Computed values

## ordered Hf0.5Ti2.5C2 [P3m1], pressure: 4 GPa
GFN1-xTB (tight binding) results
average volume per atom: 12.4 Å3/atom

## ordered Sr0.5Ca0.5Te2 [P4/nbm]
DFT-PBEsol results
average volume per atom: 31.6 Å3/atom

## Li2MgBr4 [Cmmm], -0.8% [010] uniaxial strain
DFT (r2SCAN) results
average volume per atom: 23.4 Å3/atom

## Pd5Hg [C2/m]
DFT-PBEsol results
average volume per atom: 15.3 Å3/atom

## RhCuSn3 [I4mm]
DFT (r2SCAN) results
average volume per atom: 20.1 Å3/atom

## β′-TaRu, -0.75% [001] uniaxial strain
DFT-PBEsol results
average volume per atom: 15.5 Å3/atom
experiment: unstrained TaRu (P4/mmm): volume 15.96 Å³/atom (diffraction)

## MgAg2SiTe4 [I-42m], -1% [110] uniaxial strain
N12 results
average volume per atom: 30.5 Å3/atom

## CsPbCO3H [P-6m2]
DFT (LDA) results
average volume per atom: 16.6 Å3/atom

## SiC [P3m1], +1% biaxial strain in the (11-20) plane
GFN1-xTB (tight binding) results
average volume per atom: 11.5 Å3/atom
experiment: unstrained SiC (51-layer polytype, R3m): volume 10.34 Å³/atom (diffraction)

## γ′-Ni3Al, +1.6% [111] uniaxial strain
vdW-DF2 results
average volume per atom: 12.2 Å3/atom

## SnPt4S7Se3 [P3m1], at 3 GPa
r2SCAN+D3(BJ) results
average volume per atom: 18.7 Å3/atom

## ZrTiTa12W2 [Fm-3], +3% uniaxial strain along [110]
EAM (force field) results
average volume per atom: 18.7 Å3/atom